DFT results

Experiment gives TiO2 (phase not stated) a band gap of 3.2 eV (pure). HSE gives TiO2 in Fd-3m a calculated band gap of 4.96 eV.

GGA-PBE gives SrSnSe3 (strontium tin selenide) in P63mc a lowest zone-center optical phonon frequency (negative if imaginary) of -77.97 cm^-1.

PBE+U predicts that Li4V5O12 (lithium vanadium oxide) in P-3 has an a-axis lattice constant of 5.105 Å and a lattice parameter c of 9.378 Å.

GGA-PBEsol predicts that Nd2V2O7 (neodymium vanadium oxide) in Fd-3m has an a-axis lattice constant of 10.10 Å, a density ρ of 6.469 g/cm^3, a ⟨dNN⟩ of 2.003 Å, a min. Nd–1NN distance of 2.188 Å and a distance from neodymium to the furthest atom in its first coordination sphere of 2.188 Å.

GGA-PBE gives Ti2AlN3 in P63mc (on the lattice of In2AlN3) a lowest zone-center optical phonon frequency (negative if imaginary) of 81.98 cm^-1.

GGA-PBE gives a 2D sheet of HfVS4 (hafnium vanadium sulfide) (remark: doubtful: it includes the strain energy of another functional's geometry) a ΔEf of -1.13 eV per atom.

r2SCAN+D3(BJ) predicts that Re4S5SeTe2 in P3m1 (at 2 GPa) has a N(E) within ~0.4 eV of EF of 0.709 states/eV per atom.

GGA-PBEsol gives MgSc2S4 in Fd-3m a lowest zone-center optical phonon frequency (negative if imaginary) of 86.90 cm^-1, an ε∞ (isotropic average) of 6.611, an orientationally averaged refractive index in the long-wavelength limit of 2.571 and an extraordinary minus ordinary refractive index of 0.000.

r²SCAN predicts that Ba2TiVS6 (barium titanium vanadium sulfide) in P-3m1 has a highest spin moment of any atom of 0.574 μ_B.

GGA-PBEsol gives intermetallic MnFe2Pt4Ni5 in P4mm (uniaxial strain ε = -3% along [001]) a magnetic moment per atom of 1.17 Bohr magnetons per atom.

GGA-PBEsol predicts that intermetallic AuAg2Sn in P-6m2 has a lowest zone-center optical phonon frequency (negative if imaginary) of 40.92 cm^-1.

GGA-PBE gives ZrMnSi2 in Immm a highest spin moment of any atom of 1.570 μ_B.

rVV10 predicts that ordered Nb0.5Ta0.5 in Pm-3m has a ΔEf of 0.00 eV per atom.

GGA-PBE gives ordered Ta0.5Nb0.5MoP2 in Imm2 (+1.6% biaxial strain in (100), no Poisson relaxation) a ⟨dNN⟩ of 2.511 Å, a min. Mo–1NN distance of 2.494 Å and a distance from molybdenum to the furthest atom in its first coordination sphere of 2.505 Å.

rigid-ion Morse (force field) predicts that BaSrTi2O6 in Fm-3m has a volume of 12.5 Å³/atom.

In the lab, CuI (F-43m) shows an electron mass of 0.3 m_e (quoted handbook value). revTPSS predicts that zinc blende CuI has an average electron effective mass of 0.16 mₑ.